{"compound": "Sr2LaFeO6", "space_group": "Fm-3m", "system": "constrained to the Ba2LaFeO6 lattice", "method": "MACE-MPA-0 (machine-learned potential)", "frequency of the lowest Γ-point optical mode (negative values denote imaginary frequencies) [cm⁻¹]": -142.8}
{"compound": "CsKAuAs", "space_group": "Ama2", "method": "r²SCAN+SOC", "electron effective mass m* [m₀]": 0.67}
{"compound": "platinum ditelluride", "space_group": "I4/mmm", "method": "HSE", "calculated band-gap energy [eV]": 0.00, "observed": "PtTe2 (layered 1T, P-3m1): band gap = 0.5 eV (monolayer, scanning tunneling spectroscopy)"}
{"compound": "Fr2LiTl3Cl6", "space_group": "Amm2", "method": "GGA-PBEsol", "remark": "without LO-TO splitting", "ω_max(Γ) [cm⁻¹]": 404}
{"compound": "Zr2Bi", "space_group": "I4/mmm", "method": "WC", "mean density of states in a window of roughly ±0.2 eV centred on EF [states/eV per atom]": 0.828}
{"compound": "ordered Ga0.75Al0.25P0.25As0.75", "space_group": "P3m1", "system": "biaxially strained by +2% in the (0001) plane, cell otherwise fixed", "method": "HSE", "remark": "without LO-TO splitting", "ω_max(Γ) [cm⁻¹]": 374}
{"compound": "ordered LuCuSTe0.5Se0.5", "space_group": "Cm", "method": "HSE", "remark": "without LO-TO splitting", "ω_max(Γ) [cm⁻¹]": 264}
{"compound": "Ba2MgF6", "space_group": "P-3m1", "method": "mBEEF", "volume [Å³ per atom]": 14.7}
{"compound": "MgZn2S2Se", "space_group": "I-4m2", "system": "shear strain of +0.75% between the [110] and [001] directions", "method": "r²SCAN", "Tr(κL)/3 at 300 K [W m⁻¹ K⁻¹]": 11.87, "lattice thermal conductivity perpendicular to the c axis at 300 K [W m⁻¹ K⁻¹]": 13.12, "lattice thermal conductivity (κxx + κyy + κzz)/3 at 300 K with one isotope per element [W m⁻¹ K⁻¹]": 12.27}
{"compound": "MgZn2O3", "space_group": "I-4m2", "system": "-0.75% biaxial strain in the (110) plane", "method": "GGA-PBEsol", "frequency of the lowest Γ-point optical mode (negative values denote imaginary frequencies) [cm⁻¹]": 115.2, "Tr(κL)/3 at 300 K [W m⁻¹ K⁻¹]": 31.45, "lattice thermal conductivity perpendicular to the c axis at 300 K [W m⁻¹ K⁻¹]": 34.76, "lattice thermal conductivity (κxx + κyy + κzz)/3 at 300 K with one isotope per element [W m⁻¹ K⁻¹]": 33.96}
{"compound": "CaY2O4", "space_group": "Cmcm", "method": "PET-OMAD-S (machine-learned potential)", "Tr(κL)/3 at 300 K [W m⁻¹ K⁻¹]": 4.178, "lattice thermal conductivity (κxx + κyy + κzz)/3 at 300 K with one isotope per element [W m⁻¹ K⁻¹]": 4.184}
{"compound": "GeSi5C6", "space_group": "Pmm2", "method": "r²SCAN", "remark": "without LO-TO splitting", "ω_max(Γ) [cm⁻¹]": 911}
{"compound": "BaHfAs2O8", "space_group": "C2/m", "method": "r²SCAN", "remark": "without LO-TO splitting", "ω_max(Γ) [cm⁻¹]": 960}
{"compound": "Ga5N2AsSb2", "space_group": "Cm", "method": "HSE", "mean density of states in a window of roughly ±0.2 eV centred on EF [states/eV per atom]": 0.077}
{"compound": "epsilon-Ag3Sn", "space_group": "Pmmn", "system": "[010] axis strained uniaxially by +0.75%", "method": "PET-MAD-S 1.6 (machine-learned potential)", "volume [Å³ per atom]": 18.9, "observed": "unstrained Ag3Sn (Pmmn): volume = 18.49 Å³/atom (diffraction)"}
{"compound": "LaZr2N3", "space_group": "I4/mmm", "method": "MACE-MPA-0 (machine-learned potential)", "bulk modulus B0 [GPa]": 175}
{"compound": "HfIrCu", "space_group": "Cmcm", "method": "rev-vdW-DF2", "formation energy per atom [eV/atom]": -0.66}
{"compound": "full-Heusler NbFe2Al", "space_group": "Fm-3m", "system": "+1% biaxial strain in the (110) plane", "method": "r²SCAN", "remark": "without LO-TO splitting", "ω_max(Γ) [cm⁻¹]": 350}
{"compound": "HgSiS", "space_group": "Pmn21", "method": "r²SCAN", "volume [Å³ per atom]": 23.5}
{"compound": "bismuth oxyselenide", "space_group": "I4/mmm", "system": "biaxially strained by +3% in the (110) plane, cell otherwise fixed", "method": "PBEsol+D3", "energy difference ΔE with respect to the unstrained lattice [meV/atom]": 18.92, "average in-plane stress (tensile positive) [GPa]": 5.041}
{"compound": "manganese telluride", "space_group": "P42/mnm", "method": "PBEsol+SOC", "remark": "not the ground state", "mean density of states in a window of roughly ±0.2 eV centred on EF [states/eV per atom]": 0.379, "maximum local spin moment [Bohr magnetons]": 4.336, "magnitude of the largest atomic orbital magnetic moment [Bohr magnetons]": 0.021, "observed": "MnTe (P63/mmc): ordered moment = 4.35 μB (single crystal, for Mn, single-crystal neutron diffraction at 90 K)"}
{"compound": "NbPt2Ge3", "space_group": "Pm", "method": "GGA-PBEsol", "remark": "without LO-TO splitting", "ω_max(Γ) [cm⁻¹]": 292}
{"compound": "ordered Mg0.6Zn0.4S0.6Se0.4", "space_group": "R3m", "method": "PET-OMat-S (machine-learned potential)", "frequency of the lowest Γ-point optical mode (negative values denote imaginary frequencies) [cm⁻¹]": 33.31}
{"compound": "lithium zinc phosphate", "space_group": "I-4", "method": "TASK", "electron effective mass m* [m₀]": 0.60}